tetragonal CsClO4 (I-4, no. 82) by DFT-r2SCAN → heat of formation -0.72 eV atom⁻¹ [measured: CsClO4 (Pnma): formation enthalpy -443.1 kJ/mol (298.15 K, evaluated thermochemical table)]
ScBePS (P3m1) by diffusion Monte Carlo on cohesion (with LDA's fixed nodes) → cohesive energy E_coh from diffusion quantum Monte Carlo 4.67 eV atom⁻¹
tetragonal AgIn2AsTe2 (I-4m2, no. 119) by r²SCAN+rVV10 → volume 31.6 Å³ per atom
monoclinic AuBO3 (C2, no. 5), NM calculation by DFT-r2SCAN → density 6.70 g/cm3, cohesive energy 4.79 eV atom⁻¹
triclinic Ni2ScNbO6 (P-1, no. 2) by r²SCAN+U → volume 10.8 Å³ per atom
BaMoS3 (P21/m) by DFT-r2SCAN → heat of formation -1.50 eV atom⁻¹
Pd3Si (Pm-3m) by the learned potential PET-MAD, at its own relaxed structure and not DFT's → volume after relaxation with a machine learning potential 14.14 Å³ per atom, formation energy from a machine learning potential at its own optimized geometries -0.410 eV atom⁻¹, energy relative to competing phases from a machine-learning potential at its own optimized geometries 199 meV per atom [measured: Pd3Si (Pnma): formation enthalpy -252.3 kJ/mol]
tetragonal Zn2InSbN4 (I-4, no. 82) by DFT-r2SCAN → incompressibility 148 GPa
trigonal MgHfZn2 (P3, no. 143) by DFT-r2SCAN (remark: the magnetic order is undecided) → maximum atomic magnetic moment μ_max 0.70 μB, magnetisation μ0M 0.00 T, Fermi-level spin polarization magnitude 0.00 %, energy of the lowest non-ferromagnetic order relative to the ferromagnetic state -2 meV per magnetic atom
hexagonal BiZn2FeO5 (P63/mmc, no. 194) by r²SCAN+U → net magnetic moment μ 0.00 μB per atom
trigonal LaTiAs2 (P3, no. 143) by r²SCAN+rVV10 → volume 24.1 Å³ per atom
monoclinic PtSb2S4 (P21/c, no. 14) by r²SCAN+rVV10 → calculated bandgap 1.04 eV
cubic NdZn11 (Pm-3m, no. 221) by DFT-r2SCAN → density 7.52 g/cm3, energy above the lowest-energy combination of other phases 21 meV per atom, total density of states (TDOS) at EF 0.23 per eV per atom
Bi2ZrO5 (P1) by r²SCAN+rVV10 → volume 15.3 Å³ per atom
hexagonal Na2TcPb (P-6m2, no. 187) by DFT-r2SCAN → volume 25.0 Å³ per atom
YCo (R-3m) by DFT-r2SCAN → net magnetic moment μ 0.00 μB per atom [measured: YCo (amorphous): saturation moment per atom 0.3 μB (film, 4.2 K)]
monoclinic Sr2Cu8Fe6O15 (C2, no. 5) by r²SCAN+U → net magnetic moment μ 0.00 μB per atom
tetragonal HfSiF8 (P-421m, no. 113) by r²SCAN+rVV10 → density 3.01 g/cm3, energy above the lowest-energy combination of other phases 159 meV per atom, cohesive energy 5.46 eV atom⁻¹
ScTiN2 (R-3m) by DFT-r2SCAN → net magnetic moment μ 0.00 μB per atom
Mg6As (P21/m) by DFT-r2SCAN → volume 22.4 Å³ per atom
orthorhombic Sr5Bi6NiO12Br6 (Amm2, no. 38) by DFT-HSE06 → calculated bandgap 3.24 eV
trigonal Zn3Bi (P3, no. 143) by r²SCAN+rVV10 → density 7.93 g/cm3, energy above the lowest-energy combination of other phases 78 meV per atom, cohesive energy 1.82 eV atom⁻¹, total density of states (TDOS) at EF 0.26 per eV per atom
triclinic Cu4AuPO4 (P-1, no. 2) by r²SCAN+rVV10 → heat of formation -1.08 eV atom⁻¹
tetragonal Ti5VCrBi (P4/mmm, no. 123) by DFT-r2SCAN → heat of formation 0.02 eV atom⁻¹